First-principles data

mBEEF gives tetragonal GaNbZr (space group I4/mmm) a volume of 18.7 Å³/atom.

DFT-r2SCAN gives K2NaLiTeSe (space group I212121) a density of 2.914 g/cm³, a mean distance to the nearest neighbour of 3.051 Å, a lattice constant a of 6.785 Å, a lattice constant b of 6.846 Å, a lattice constant c of 15.44 Å and a mean distance from Te to its 4 nearest neighbours of 2.998 Å.

MACE-MPA-0 (machine-learned potential) gives rhombohedral MoTa$_{4}$ (space group R$\bar{3}$m) an elastic constant C44 of 64.12 GPa, a Poisson's ratio (Hill average) of 0.386, a longitudinal speed of sound in a polycrystal of 4.390 km/s, a transverse speed of sound in a polycrystal of 1.889 km/s and an elastic Debye temperature of 244.1 K.

DFT (LDA) gives tetragonal Cd$_{5}$STe$_{4}$ (space group I$\bar{4}$) a lowest optical phonon at the zone centre (negative if imaginary) of 41.59 cm⁻¹.

DFT-HSE06 predicts that tetragonal ScCd$_{2}$Ge (space group P4/mmm) (remark: without LO-TO splitting) has a top optical phonon of 214 cm-1.

DFT-HSE06 gives 3R-copper indium oxide (+2.4% shear strain between [0001] and [1-100]) (remark: without LO-TO splitting) a top optical phonon of 675 cm-1. In the lab, unstrained CuInO2 (3-layer polytype, R-3m) shows a highest zone-centre phonon of 678 cm⁻¹ (powder, Raman).

DFT-PBEsol gives hexagonal SnLu$_{4}$C$_{2}$As (space group P$\bar{6}$m2) a density of 10.04 g/cm³, a mean distance to the nearest neighbour of 2.557 Å, a lattice constant a of 3.496 Å, a lattice constant c of 14.34 Å and a mean distance from the As site to its 12 nearest neighbours of 3.187 Å.

DFT-r2SCAN gives tetragonal RbCsGeF$_{4}$Br$_{2}$ (space group I$\bar{4}$m2) an energy of formation of -2.44 eV/atom.

DFT-PBEsol predicts that monoclinic GaCuAg$_{2}$F$_{6}$ (space group C2/m) has a lowest optical phonon at the zone centre (negative if imaginary) of 38.18 cm⁻¹.

MACE-MPA-0 (machine-learned potential) predicts that trigonal InPd$_{9}$Sb$_{2}$ (space group P$\bar{3}$m1) (on the lattice of Ni9InSb2) has a lowest optical phonon at the zone centre (negative if imaginary) of 109.8 cm⁻¹.

DFT-PBEsol predicts that hexagonal GaNbZrC (space group P6$_{3}$mc) has a density of states within about 0.2 eV of the Fermi level of 0.295 states/eV per atom.

DFT-PBEsol gives Ti2Rh (space group I4/mmm) (-3.6% biaxial strain in the (001) plane) a volume of 14.4 Å³/atom.

GW (G₀W₀@r²SCAN) predicts that CaC2-III (space group C2/m) has a computed smallest direct gap of 4.871 eV.

DFT-r2SCAN gives Al3AsSb2 (space group P-4m2) a volume of 27.2 Å³/atom.

DFT-HSE06 gives NaBaAgSnTe2S2 (space group C2) a computed band gap of 2.20 eV.

PET-OMat-S (machine-learned potential) predicts that orthorhombic molybdenum diphosphide (space group Cmc2$_{1}$) (-1.5% uniaxial strain along [100], other dimensions held) has an energy relative to the unstrained cell of 2.785 meV/atom and a uniaxial stress, positive in tension of -4.117 GPa.